| Compound | Space group | System | Method | Mean atomic volume [Å^3/atom] | lab value |
|---|---|---|---|---|---|
| MgMnN$_{2}$ | R$\bar{3}$m | spin polarization neglected | r²SCAN | 8.6 | - |
| Na$_{2}$Zn$_{2}$O$_{3}$ | P4$_{1}$2$_{1}$2 | - | r²SCAN | 12.9 | Na2Zn2O3 (P21/c): volume = 12.91 Å³/atom (diffraction) |
| Ga$_{2}$N | C222$_{1}$ | - | r²SCAN | 14.1 | - |
| Heusler Pd$_{2}$TiSn | - | - | PBEsol | 16.2 | - |
| MnWN2 | R3m | - | r²SCAN | 10.7 | - |
| Ni2SiTe4 | P21/m | - | r²SCAN+rVV10 | 24.5 | - |
| ZrNbMoN5 | Cmc21 | - | r²SCAN | 13.3 | - |
| MnGeS3 | C2221 | - | r²SCAN+rVV10 | 22.5 | - |
| Li$_{2}$Mn$_{4}$FeAlO$_{8}$ | Cc | - | r²SCAN+U | 12.0 | - |
| Sc3GaO4 | P-3m1 | - | r²SCAN | 14.9 | - |
| SiP2N4S | P3 | - | r²SCAN+rVV10 | 13.3 | - |
| magnesium heptaboride (MgB$_{7}$) | Imma | - | r²SCAN | 7.9 | volume = 7.95 Å³/atom (293 K, diffraction) |
| Ag22Cd14Zn8S9 | P-4m2 | - | r²SCAN | 19.3 | - |
| TlAgCd$_{6}$O$_{8}$ | Fm$\bar{3}$m | - | r²SCAN | 13.3 | - |
| Mn$_{2}$AuAl | F$\bar{4}$3m | - | r²SCAN | 15.2 | - |
| rhombohedral perovskite LAO | - | - | r²SCAN | 10.9 | volume = 11.05 Å³/atom (diffraction) |
| CuPt-ordered GaSb$_{0.5}$As$_{0.5}$ | R3m | - | r²SCAN+rVV10 | 25.5 | - |
| In$_{2}$SnS$_{5}$ | Cm | - | r²SCAN+rVV10 | 23.3 | - |
| Cs$_{2}$Cu$_{2}$TiTe$_{4}$ | C222 | - | r²SCAN | 33.0 | - |
| InSnGeN$_{3}$ | P6$_{3}$ | spin polarization neglected | r²SCAN+rVV10 | 17.1 | - |
| Ni$_{2}$MnO$_{6}$ | P$\bar{3}$1m | - | r²SCAN+U+rVV10 | 9.9 | - |
| Pd$_{2}$SnBi$_{2}$ | P2$_{1}$/m | - | r²SCAN+rVV10 | 22.6 | - |
| GeSbAsSe$_{5}$ | P2$_{1}$ | - | r²SCAN+rVV10 | 27.3 | - |
| FePdAl$_{2}$ | Pm$\bar{3}$m | - | r²SCAN | 13.0 | - |
| Sc2GaTiO5 | Cm | - | r²SCAN+U | 13.3 | - |
| bismuth aluminum oxide (BiAl3O6) | Cmc2_1 | - | r²SCAN+rVV10 | 11.7 | - |
| NiRuCuZn3 | Amm2 | - | r²SCAN | 12.5 | - |
| Zr$_{2}$GeO$_{2}$ | Cmcm | - | r²SCAN | 15.0 | - |
| HfSbPS6 | P-1 | - | r²SCAN+rVV10 | 23.7 | - |
| Cu2CoSbO5 | C2/c | - | r²SCAN+U+rVV10 | 12.2 | - |
| BiInWSe$_{5}$ | P2$_{1}$/c | - | r²SCAN+rVV10 | 25.5 | - |
| AlGe5 | C2/m | - | r²SCAN | 21.9 | - |